Computed values

Measurements on bulk Cs2O (R-3m) find a smallest direct gap of 2.2 eV (powder, 4.2 K, optical absorption). When anti-CdCl2-type Cs2O (11-20) (4.1 Å film) is calculated with HSE06@PBE, the calculated lowest direct band-gap energy E_dir is 1.976 eV.

We ran DFT-LDA on SnCdSb2 (11-20) in R3m (9.4 Å film) (remark: doubtful: the gap is so narrow that the bands may be crossed or inverted) and found that its calculated lowest direct band-gap energy E_dir is 0.261 eV.